With r²SCAN, we obtain for an atomically thin sheet of VSnS4 (biaxial in-plane strain ε = -2%) an average DOS within approximately ±0.2 eV of the Fermi level of 0.381 states/eV per atom, an electron spin polarization in an energy window around EF of 81.64 % and a largest atomic spin magnetic moment of 1.055 Bohr magnetons.

With r2SCAN+rVV10, we obtain for SbVC2 in R3m an E_form of 0.67 eV per atom.

Calculations on Si2N2O in Cmc21 (-1.6% biaxial strain in the (001) plane) with PET-MAD-S 1.6 (machine-learned potential) yield a volume per atom of 11.6 Å³ per atom. As measured, unstrained Si2N2O (Cmc21) has a volume of 11.70 Å³/atom (diffraction).

Calculations on Ga2AsBi in P-4m2 with PET-OMat-S (machine-learned potential) yield a volume per atom of 28.6 Å³ per atom.

Calculations on Zr5SiN8 in R-3m with PET-MAD-S 1.6 (machine-learned potential) (remark: without LO-TO splitting) yield an ω_max(Γ) of 832 cm-1.

With GFN1-xTB (tight binding), we obtain for rhombohedral molybdenum(IV) sulfide (+1.5% [0001]/[11-20] shear strain) (remark: doubtful: it relaxed to a cell whose proportions differ from the given one's by over 8%) a computed band gap of 1.04 eV.

With PBE, we obtain for TiFeO3 in R3c (+1% (0001) biaxial strain, out-of-plane dimension fixed) a magnetization M of 0.00 μB per atom.

With r2SCAN+rVV10, we obtain for CaCdZn10 in P6/mmm an average DOS within approximately ±0.4 eV of the Fermi level of 0.320 states/eV per atom.